Simulation summary

δ-Pd2Al3 (P-3m1), +1% biaxial strain in the (11-20) plane / PBEsol (remark: without LO-TO splitting) / maximum zone-center phonon frequency (no LO-TO splitting): 327 cm-1
Cu3Au-type Pd3Sn, biaxial ε∥ = -1.5%, (111) plane / LDA / E(ε) − E(0): 7.540 meV/atom / mean in-plane normal stress in the tension-positive convention: -5.539 GPa
Ta3Nb2W (Cmmm) / r2SCAN / lattice parameter a: 4.641 Å / b-axis lattice constant: 13.95 Å / length of lattice vector c: 3.262 Å / ρ: 14.35 g/cc / average nearest-neighbor distance: 2.812 Å
rhombohedral ordered Cd0.5Hg0.5S0.5Se0.5 (R3m) / r2SCAN+SOC (remark: doubtful: the gap is so narrow that the bands may be crossed or inverted) / calculated energy band gap: 0.1 eV
LaPdNiP2 (I-4m2) / PBEsol / ρ: 7.577 g/cc / average nearest-neighbor distance: 2.511 Å / lattice parameter a: 4.069 Å / length of lattice vector c: 9.688 Å / avg. NN distance at the Pd site (4 neighbors): 2.390 Å
tetragonal Ba4Hf3O10 (I4/mmm), 8 GPa / r2SCAN0 / calculated energy band gap: 6.4 eV
tetragonal NaNbRb2Se4 (I-42m) / HSE06 / calculated smallest valence-to-conduction band gap at the same k-point: 2.513 eV / direction-averaged hole mass mh (harmonic mean): 1.042 m_e
trigonal CsGeI6Sb (P312), 3 GPa / HSE06 / average volume per atom: 41 Å³/atom
cubic AlB3N4 (P-43m), ε_[111] = -3%, uniaxial / PET-OMAD-S (machine-learned potential) / mean phonon thermal conductivity κph at a temperature of 300 K: 151.0 W m-1 K-1 / κph(300 K) perpendicular to the c axis: 145.8 W m-1 K-1 / lattice contribution to the c-axis thermal conductivity at 300 K: 161.6 W m-1 K-1 / average κL at 300 K (isotopically pure): 159.5 W m-1 K-1
Mg2AsN3 (Cmc21) / HSE06 / calculated energy band gap: 4.1 eV
Hf2Zr4TiVN4 (Imm2) / r2SCAN / ρ: 8.239 g/cc / average nearest-neighbor distance: 2.153 Å / lattice parameter a: 6.404 Å / b-axis lattice constant: 7.695 Å / length of lattice vector c: 7.171 Å / mean bond length at the Ti site for 3-fold coordination: 2.095 Å
hexagonal Ga2Sr (P6/mmm) / r2SCAN / ρ: 4.894 g/cc / average nearest-neighbor distance: 2.812 Å / lattice parameter a: 4.317 Å / length of lattice vector c: 4.773 Å / avg. NN distance at the Sr site (12 neighbors): 3.451 Å [lab value: a = 4.344, c = 4.732 Å (AlB2 type)]
trigonal C4Mo2TaW (P3m1) / r2SCAN / resistivity ρ at 300 K: 28 μΩ-cm
CoAuSn4 (P4/mmm) / PBEsol / density of states within about 0.4 eV of the Fermi energy: 0.505 states/eV per atom
tetragonal CaFI (P4/nmm) / r2SCAN (remark: doubtful) / CBM effective mass: 0.66 m_e
NTi, biaxial ε∥ = +2.4%, (111) plane / HSE06 / average volume per atom: 10 Å³/atom [lab value: unstrained NTi (Fm-3m): volume 9.51 Å³/atom (diffraction)]
tetragonal LiS2Y (I4_1/amd), biaxial ε∥ = -0.8%, (001) plane / r2SCAN (remark: without LO-TO splitting) / maximum zone-center phonon frequency (no LO-TO splitting): 308 cm-1
tetragonal Gd2InOSc (P4/mmm) / PBEsol+SOC (remark: not the ground state) / total magnetic moment per atom: 2.8 μ_B/atom
tetragonal CdCsLiS2 (I-4m2) / PBEsol / static dielectric constant: 11
tetragonal AuPt2Ru (P4/mmm) / LAK / average volume per atom: 16 Å³/atom
trigonal O6PbSSr (P312), fixed CaPbSO6 cell / HISS+SOC / calculated energy band gap: 4.5 eV
orthorhombic AlCuRu2 (Pmmm) / WC / density of states within about 0.2 eV of the Fermi energy: 1.358 states/eV per atom / Fermi velocity averaged over the Fermi surface: 3.253 10⁵ m/s
cubic Fe3Ge (Pm-3m), biaxially strained by +1.6% in the (001) plane, cell otherwise fixed / mBEEF / density of states within about 0.2 eV of the Fermi energy: 0.443 states/eV per atom / Fermi velocity averaged over the Fermi surface: 4.864 10⁵ m/s / near-EF spin polarization: 8.38 % / largest on-site spin moment: 2.652 Bohr magnetons / E(ε) − E(0): 5.253 meV/atom / mean in-plane normal stress in the tension-positive convention: 4.162 GPa [lab value: unstrained Fe3Ge (Pm-3m): ordered moment 2.2 μB (for Fe, magnetization and Mossbauer spectroscopy)]
tetragonal BeCu2SnTe4 (I-4), ε_[100] = -0.8%, uniaxial / r2SCAN (remark: without LO-TO splitting) / maximum zone-center phonon frequency (no LO-TO splitting): 422 cm-1